DFT results

- hexagonal MoSSe [P-6m2, hexagonal], under biaxial strain of -0.75% in the (0001) plane: LDA energy relative to the unstrained cell 1.788 meV/atom, mean in-plane stress, positive in tension -2.034 GPa
- Sr2HfTiO6 [Pmm2], +4.5% shear strain between [010] and [100]: PBEsol (remark: doubtful) hole mass (harmonic mean over directions) 1.276 m_e
- monoclinic AgZn2InSe4 [Cm, monoclinic]: r²SCAN computed smallest direct gap 0.463 eV
- rhombohedral Ge2C3 [R3m, rhombohedral], at a pressure of 4 GPa: r2SCAN+rVV10 computed band gap 0.00 eV
- tetragonal SnSi4C5 [I-4m2, tetragonal], sheared by +3.38% between the [110] and [001] axes: r²SCAN (remark: doubtful) hole mass (harmonic mean over directions) 0.619 m_e
- layered LiCoO2 [R-3m, rhombohedral], ε_biax = +3% in the (0001) plane, all other strains zero: vdW-DF2 energy relative to the unstrained cell 18.25 meV/atom, mean in-plane stress, positive in tension 10.43 GPa
- orthorhombic K7CrSb4 [Pmn2_1, orthorhombic]: PBE largest spin moment on one atom 2.420 μB
- orthorhombic BaSrHfSnO6 [Pmmm, orthorhombic], +1.6% [010] uniaxial strain: r2SCAN+SOC electron effective mass 0.36 electron masses
- wurtzite AlN, sheared by +2.25% between the [1-100] and [0001] axes: GW (G0W0 from PBE) computed band gap 5.62 eV; vs experiment: unstrained AlN (2H, P63mc): band gap = 6.2 eV (300 K)
- orthorhombic SiZr2SnO8 [Amm2, orthorhombic]: PBEsol (remark: doubtful) hole mass (harmonic mean over directions) 2.232 m_e
- orthorhombic In4Sb3As [Amm2, orthorhombic]: PBE density 5.374 g/cm³, mean distance to the nearest neighbour 2.781 Å, lattice constant a 4.619 Å, lattice constant b 9.234 Å, lattice constant c 13.03 Å, mean distance from the Sb site to its 4 nearest neighbours 2.855 Å
- Al8NAs4Sb3 [P3m1]: PBEsol volume 23.5 Å³ per atom
- rock-salt PbTe: SCAN volume 34.1 Å³ per atom; vs experiment: volume = 33.36 Å³/atom (120 K, diffraction)
- monoclinic TaMo2GeSi5 [Cm, monoclinic]: r²SCAN density of states within about 0.2 eV of the Fermi level 0.289 states/eV per atom
- orthorhombic WVO4 [Pmn2_1, orthorhombic], under biaxial strain of +1.5% in the (010) plane: rSCAN magnetic moment 0.34 μB per atom
- ScSbS3, two-dimensional crystal: AM05 computed band gap 1.69 eV
- monoclinic Bi2As2Se3Te3 [Cm, monoclinic]: PBE+D3(BJ) volume 28.1 Å³ per atom
- ThSbTe [P4/nmm]: r²SCAN formation energy -1.22 eV per atom
- trigonal SiGe [P-3m1, trigonal], under biaxial strain of +1.5% in the (0001) plane: GFN1-xTB (tight binding) volume 23.7 Å³ per atom
- tetragonal BaPbZr2O6 [I4mm, tetragonal], +0.5% [100] uniaxial strain: PBEsol energy relative to the unstrained cell 0.189 meV/atom, uniaxial stress, positive in tension 1.012 GPa
- trigonal Mg4SeTe3 [P3m1, trigonal]: PBE computed band gap 1.95 eV
- trigonal MgZn3O4 [P3m1, trigonal], -2% [0001] uniaxial strain: PBEsol hole mass (harmonic mean over directions) 0.619 m_e, energy relative to the unstrained cell 1.924 meV/atom, uniaxial stress, positive in tension -2.366 GPa
- ScTaO4 [P-4m2]: RPBE computed band gap 2.62 eV
- rock-salt ScSb, -2% [001] uniaxial strain: LDA volume 23.4 Å³ per atom; vs experiment: unstrained ScSb (Fm-3m): volume = 24.87 Å³/atom (diffraction)
- trigonal SnSi5C6 [P3m1, trigonal], +0.8% [0001] uniaxial strain: PBE lattice constant a 3.175 Å, lattice constant c 15.79 Å, density 3.989 g/cm³, mean distance to the nearest neighbour 1.915 Å, shortest distance from C to its first shell of neighbours 1.858 Å, longest distance from C to its first shell of neighbours 2.065 Å
- tetragonal ZnSnO2 [P4mm, tetragonal]: PBE+D3(BJ) hole mass (harmonic mean over directions) 1.166 m_e
- B1 KI: HSE06@PBE computed band gap 4.83 eV; vs experiment: band gap = 6.2 eV (rocksalt)
- monoclinic ZnCdSSe [Pm, monoclinic], [010] axis strained by +2%, remaining dimensions unchanged: PET-OMAD-S+D3(BJ) (machine-learned potential) energy relative to the unstrained cell 2.828 meV/atom, uniaxial stress, positive in tension 1.973 GPa
- MnCr2O4 [I41/amd]: PBE+U formation energy -2.33 eV per atom
- tetragonal TiNb3Co4 [P4/mmm, tetragonal], under biaxial strain of -2% in the (001) plane: MACE-MPA-0 (machine-learned potential) (remark: doubtful: it relaxed to a cell whose proportions differ from the given one's by over 8%) volume 14.0 Å³ per atom
- orthorhombic ScFeRh [Imma, orthorhombic], ε_biax = +3% in the (001) plane, all other strains zero: PBE (remark: doubtful) energy relative to the unstrained cell 23.13 meV/atom
- hexagonal La2O2S, ε_biax = +1.5% in the (0001) plane, all other strains zero: PBE (remark: without LO-TO splitting) highest zone-center phonon 394 cm⁻¹